DFT results

Hf2Ir2Co2InAl (P-4m2), Rh substituting for Co, 1 in 8; r2SCAN meta-GGA; lattice constant a 4.446 Å; lattice parameter c 6.328 Å; average nearest-neighbor distance at the 14-coordinate dopant site 2.924 Å; relative variation of the volume per atom 0.559 %
Cd₂Cu₂Ba₂S₅ (C2/m, no. 12); DFT (PBEsol); calculated bandgap energy 1.19 eV [expt.: band gap = 2.21 eV (UV-vis diffuse reflectance)]
AlInSc₂N₄(110) (P4mm, no. 99), 11.1 Å slab; r2SCAN meta-GGA; conduction band minimum below the vacuum level 2.87 eV
Ti₁₁Sb₅ (C2, no. 5), substitutional Bi impurity at the Sb site (site 1 of 2), 1 of 10 replaced; PET-OMAD-S (machine-learned potential); energy of substitution 1.10 eV
AlTlPo₂(101) (I4/mcm, no. 140), 5.4 Å slab; DFT (PBEsol); calculated min. direct gap 1.115 eV
InAuHf (I4/mmm, no. 139), neutral In-on-Hf antisite defect, vs. pure elements, 30 atoms/cell; r²SCAN+SOC (remark: doubtful: it includes the strain energy of another functional's geometry); formation energy 1.06 eV
kesterite-type SnZnCu₂S₄; SCAN+rVV10; calculated largest energy gap near the Fermi level 0.410 eV; calculated HOMO-LUMO energy gap ΔE_HL 0.410 eV
BeP₂ (C2/c, no. 15); r2SCAN meta-GGA; formation enthalpy -0.40 eV per atom
NbRhSe₂Te₂ (Pm, no. 6), substitutional Sb impurity at the Se site (next to 2 Nb and 1 Rh), 1 of 8 replaced; r2SCAN meta-GGA; mean density of states in a window of roughly ±0.4 eV centred on E_F 0.253 states/eV per atom
SnMn(101̄0) (P6/mmm, no. 191), 12.3 Å slab; HSE06 hybrid DFT; net magnetization 1.94 μB per atom
pyrochlore-type In₂Si₂O₇, substitutional Cu impurity at the Si site, 1 of 8 replaced; HISS; calculated HOMO-LUMO energy gap ΔE_HL 1.969 eV; net μ_spin per cell 1 μB; largest atomic spin magnetic moment 0.520 μB
Cu₃PS₄ (Pmn2₁, no. 31), substitutional I impurity at the S site (site 2 of 3), 1 of 16 replaced; r2SCAN meta-GGA; net μ_spin per cell 1 μB; largest atomic spin magnetic moment 0.203 μB